DFT results

Formula & Space group & Case & Functional & Remark & Result & experiment \\
\hline
Br$_{6}$Cs$_{2}$Th & Fm$\bar{3}$m, No. 225 & - & MACE-MPA-0 (machine-learned potential) & - & atomic volume 43 Å³ per atom & - \\
Sc$_{2}$TaNbO$_{8}$ & Pnc2, no. 30 & (001) biaxial strain, ε = +2.4% & DFT-HSE06 & - & calculated bandgap energy 4.4 eV & - \\
PtF$_{4}$ (platinum tetrafluoride) & I4$_{1}$md, no. 109 & uniaxial strain ε = +1.5% along [110] & DFT-PBEsol & doubtful: the cells may differ in a second way, such as a distortion that only some of them made, so their differences needn't come from the stated change & electron band mass 4.03 mₑ & - \\
Ba$_{4}$HgPb$_{2}$ & R$\bar{3}$m, no. 166 & - & DFT-PBEsol & - & Hill-averaged shear modulus G$_{H}$ 13.54 GPa; polycrystalline Young's modulus (Hill) 34.04 GPa; c$_{11}$ 42.67 GPa; c$_{12}$ 15.44 GPa; c$_{13}$ 13.44 GPa; c$_{33}$ 40.35 GPa & - \\
Ge$_{3}$Bi$_{2}$Te$_{6}$ & R3m, no. 160 & uniaxial strain ε = +1.5% along [11$\bar{2}$0] & DFT-r2SCAN & - & D(E) averaged from about 0.4 eV below to about 0.4 eV above E$_{F}$ 0.223 states/eV per atom & - \\
Sc$_{5}$GaTe$_{4}$ & I4/m, no. 87 & - & r2SCAN+rVV10 & - & D(E) averaged from about 0.2 eV below to about 0.2 eV above E$_{F}$ 0.488 states/eV per atom & - \\
MgTiIrAl & F$\bar{4}$3m, no. 216 & - & DFT-HSE06 & - & cell length a 6.192 Å; crystal density 8.152 g/cm^3; nearest-neighbor distance averaged over all atoms 2.681 Å & - \\
FeNiAl$_{2}$ & P4/mmm, no. 123 & - & optB86b-vdW & - & atomic volume 12 Å³ per atom & - \\
SnSe$_{2}$ (tin diselenide) & R$\bar{3}$m, no. 166 & - & rev-vdW-DF2 & - & c$_{44}$ 6.12 GPa; Poisson's ratio ν$_{H}$ in the Hill approximation 0.269 & - \\
Cs$_{2}$SF$_{2}$Br$_{4}$ & I4/mmm, no. 139 & - & DFT-HSE06 & - & heat of formation -1.3 eV per atom & - \\
CdHg$_{3}$S$_{3}$Se & Amm2, no. 38 & - & LAK & - & atomic volume 28 Å³ per atom & - \\
CsLiAg$_{4}$Bi$_{2}$ & P3m1, no. 156 & - & optPBE-vdW & - & D(E) averaged from about 0.2 eV below to about 0.2 eV above E$_{F}$ 0.294 states/eV per atom & - \\
NpO2F2 & R-3m & +2% uniaxial strain along [11-20] & MACE-MPA-0+D3(BJ) (machine-learned potential) & without LO-TO splitting & ω$_{max}$(Γ) 933 cm⁻¹ & - \\
Ti5WRu4 & P4/mmm & - & PET-OMat-S (machine-learned potential) & - & B$_{0}$ 204 GPa & - \\
HfZrTiN$_{3}$ & Cm, no. 8 & - & optB88-vdW & - & D(E) averaged from about 0.4 eV below to about 0.4 eV above E$_{F}$ 0.356 states/eV per atom & - \\
PbSnMgSe$_{3}$ & P2$_{1}$/m, no. 11 & - & SOGGA & - & calculated bandgap energy 0.7 eV & - \\
Ga2AlN3 & P3m1 & +2% biaxial strain in the (0001) plane & DFT-PBEsol & - & atomic volume 11 Å³ per atom & - \\
LuGa$_{2}$Al$_{2}$ & I4/mmm, no. 139 & (001) biaxial strain, ε = +1% & DFT-HSE06 & - & D(E) averaged from about 0.2 eV below to about 0.2 eV above E$_{F}$ 0.308 states/eV per atom & - \\
PbGe14Si & P3m1 & at 1 GPa & DFT-PBEsol & - & calculated bandgap energy 0.0 eV & - \\
V$_{2}$Sn$_{3}$Te$_{10}$ & C2/m, no. 12 & - & r2SCAN+D3(BJ) & - & D(E) averaged from about 0.4 eV below to about 0.4 eV above E$_{F}$ 0.560 states/eV per atom; degree of spin polarisation around E$_{F}$ 20.16 %; maximum local spin moment 1.860 Bohr magnetons & - \\
Ga4TeSe2S & P3m1 & - & SevenNet-l3i5+D3(BJ) (machine-learned potential) & - & heat of formation -0.5 eV per atom & - \\
C$_{6}$H$_{6}$Se$_{4}$ & P2$_{1}$, no. 4 & - & DFT-r2SCAN & - & calculated direct band gap 1.028 eV & - \\
FeRhNi$_{2}$ & P4/mmm, no. 123 & - & DFT-PBEsol & - & c$_{12}$ 197.6 GPa; c$_{13}$ 178.8 GPa; c$_{33}$ 325.8 GPa; c$_{44}$ 150.5 GPa; maximum local spin moment 2.852 Bohr magnetons; Poisson's ratio ν$_{H}$ in the Hill approximation 0.296 & - \\
Sr$_{2}$SbTaO$_{6}$ & R$\bar{3}$, no. 148 & under 6 GPa & DFT (LDA) & - & calculated bandgap energy 1.3 eV & - \\
Co$_{3}$Mn & P$\bar{6}$m2, no. 187 & using the Co$_{3}$Pt cell parameters & DFT-PBEsol & - & D(E) averaged from about 0.2 eV below to about 0.2 eV above E$_{F}$ 1.451 states/eV per atom; mean Fermi speed 1.853 10⁵ m/s; degree of spin polarisation around E$_{F}$ -36.96 %; maximum local spin moment 2.873 Bohr magnetons; orbital moment of the most magnetic element -0.004 Bohr magnetons & unstrained Co0.75Mn0.25 (alloy, Fm-3m): ordered moment 0.6 μB (for Co, average moment) \\
Co$_{4}$Pd$_{3}$Pt$_{2}$ & C2/m, no. 12 & - & EAM (force field) & - & Hill-averaged shear modulus G$_{H}$ 63.58 GPa; polycrystalline Young's modulus (Hill) 174.4 GPa; Poisson's ratio ν$_{H}$ in the Hill approximation 0.372; speed of sound (longitudinal, polycrystalline) 4.854 km s⁻¹; transverse wave speed c$_{T}$ in a polycrystalline solid 2.193 km s⁻¹; Debye temperature from elastic wave velocities 311.6 K & - \\
rock-salt HfN & Fm-3m & - & DFT-HSE06 & - & c$_{44}$ 129.8 GPa; Poisson's ratio ν$_{H}$ in the Hill approximation 0.254; speed of sound (longitudinal, polycrystalline) 6.085 km s⁻¹; transverse wave speed c$_{T}$ in a polycrystalline solid 3.495 km s⁻¹; Debye temperature from elastic wave velocities 511.2 K & C44 150 GPa (rock salt), Poisson's ratio 0.25 (cubic), Debye temperature 421 K (B1, calorimetric, computed per mole of metal atoms, not per mole of all atoms, low-temperature specific heat) \\
tetragonal calcium titanate perovskite & - & uniaxial strain ε = -2.25% along [001] & DFT-r2SCAN & - & atomic volume 11 Å³ per atom & unstrained CaTiO3 (I4/mcm): volume 11.76 Å³/atom (298 K, diffraction) \\
Ba4Pb3O10 & I4/mmm & - & DFT-PBEsol & - & atomic volume 16 Å³ per atom & - \\
Ti$_{2}$V$_{2}$SSe$_{7}$ & P3m1, no. 156 & - & r2SCAN+D3(BJ) & - & atomic volume 21 Å³ per atom & - \\
ordered SnSe$_{0.5}$Te$_{0.5}$ & P2$_{1}$/m, no. 11 & using the Ge$_{2}$SeTe cell parameters & rev-vdW-DF2 & - & nearest-neighbor distance averaged over all atoms 2.831 Å; average distance from the Sn site to the atoms in its nearest-neighbour shell 2.934 Å & - \\
RhAs (rhodium monoarsenide) & P6$_{3}$/mmc, no. 194 & - & PET-OMat-S (machine-learned potential) & - & atomic volume 17 Å³ per atom & RhAs (Pnma): volume 15.09 Å³/atom (diffraction) \\